DFT results

## FrRbK<sub>2</sub>OCl<sub>2</sub> (space group No. 107)
r2SCAN+D3(BJ)-ATM results
volume per atom: 32.1 Å³/atom

## α-Ta, uniaxial strain ∥ [111]: -1.2%
HISS+SOC results
volume per atom: 18.0 Å³/atom
observed: unstrained Ta (Im-3m): volume = 18.01 Å³/atom (diffraction)

## SrCu<sub>2</sub>O<sub>2</sub> (space group No. 141), uniaxial strain ∥ [001]: +2%
r2SCAN+D4 results
volume per atom: 14.4 Å³/atom

## Al<sub>2</sub>B<sub>3</sub>N<sub>5</sub> (space group No. 160), P = 20 GPa
LAK results
volume per atom: 7.3 Å³/atom

## CsNaTe (space group P4/nmm)
r²SCAN results
volume per atom: 40.6 Å³/atom

## AlSiCN (space group No. 156), -1.5% (11-20) biaxial strain
LDA results
volume per atom: 9.9 Å³/atom

## Pt<sub>2</sub>Se<sub>3</sub>Te (space group No. 156), P = 0.5 GPa
HSE06+D3(BJ) results
volume per atom: 19.8 Å³/atom

## RbLiCdO<sub>2</sub> (space group No. 156)
optB86b-vdW results
volume per atom: 15.7 Å³/atom

## HfZr2S2Se4 (space group P3m1), at 1.5 GPa
r2SCAN+D3(BJ) results
volume per atom: 23.5 Å³/atom

## BN (space group F-43m), -1% biaxial strain in the (111) plane
GFN1-xTB (tight binding) results
volume per atom: 5.8 Å³/atom
observed: unstrained BN (F-43m): volume = 5.91 Å³/atom (diffraction)

## FeIr5 (space group Cmmm), +2.4% uniaxial strain along [100]
HSE results
volume per atom: 14.0 Å³/atom

## Hf<sub>2</sub>Zr<sub>3</sub>TiN<sub>6</sub> (space group No. 189)
SCAN results
volume per atom: 11.4 Å³/atom